First-principles data

* W₂IrCo in Pmmm, #47: WC formation energy -0.1 eV/atom
* FrKBr₂ in R3̄m, #166, at the lattice parameters of FrKCl₂: DFT (r2SCAN) lowest optical phonon at the zone centre (negative if imaginary) 65.58 cm⁻¹, mean electronic relative permittivity 2.728, long-wavelength refractive index (mean over directions) 1.652, birefringence (extraordinary less ordinary index) 0.016
* VTa5Pt2 in P-4m2: DFT (r2SCAN) magnetic moment 0.1 μB/atom
* Ta₂NbHfN₄ in Pmm2, #25: hybrid DFT (HSE06) computed band gap 0.0 eV
* YFClI in R3m, #160: SevenNet-l3i5+D3(BJ) (machine-learned potential) formation energy -2.7 eV/atom
* LaHgSbO in P4/nmm, on the lattice of LaHgAsO: MACE-MPA-0 (machine-learned potential) (remark: without LO-TO splitting) highest zone-center phonon 374 cm-1
* NaIrTe₂ in P3̄m1, #164: HISS (remark: doubtful) electron effective mass 0.28 m_e
* wurtzite SiGe, biaxially strained by -2.4% in the (0001) plane: PBEsol on HSE06 bands+SOC (remark: doubtful) electron mobility at 300 K (mean over directions) 432.8 cm²/(V s), electron mobility at 300 K (in the strained plane, on average) 331.1 cm²/(V s), hole mobility at 300 K (mean over directions) 7134 cm²/(V s), hole mobility at 300 K (in the strained plane, on average) 9405 cm²/(V s), hole mobility at 300 K (normal to the strained plane) 2593 cm²/(V s)
* MgZn₇O₈ in P3m1, #156: DFT (r2SCAN) lowest optical phonon at the zone centre (negative if imaginary) 89.05 cm⁻¹, mean electronic relative permittivity 4.052, long-wavelength refractive index (mean over directions) 2.013
* CuAgZnIn in F4̄3m, #216: DFT (r2SCAN) density 9.034 g/cm³, mean distance to the nearest neighbour 2.758 Å, lattice constant a 6.370 Å, mean distance from the Cu site to its 8 nearest neighbours 2.758 Å
* MnTe in Cmc21, -1.2% biaxial strain in the (100) plane: DFT (PBEsol) highest zone-centre vibration of the computed cell 204.7 cm⁻¹, largest spin moment on one atom 4.106 μB, energy relative to the unstrained cell 1.311 meV/atom, mean in-plane stress, positive in tension -0.598 GPa [expt.: unstrained MnTe (NiAs type, P63/mmc): ordered moment 5 μB (for Mn)]
* Hf2GaC in P63/mmc: LAK volume 17 Å³/atom
* MgCdSi₂As₄ in I4̄, #82, +1.2% axial strain in the [110] direction: DFT (PBEsol) lowest optical phonon at the zone centre (negative if imaginary) 55.70 cm⁻¹
* Sb2Se2Te in R-3m, -1% uniaxial strain along [11-20]: DFT-LDA volume 27 Å³/atom [expt.: unstrained Sb2Se2Te (R3m): volume 28.79 Å³/atom (diffraction)]
* IrCuAl₂ in P6₃mc, #186: MACE-MPA-0 (machine-learned potential) elastic constant C44 36.71 GPa, Poisson's ratio (Hill average) 0.328, longitudinal speed of sound in a polycrystal 5.088 km/s, transverse speed of sound in a polycrystal 2.575 km/s, elastic Debye temperature 350.0 K
* HgBe2S2Se in R3m: MVS hole mass (harmonic mean over directions) 0.523 m_e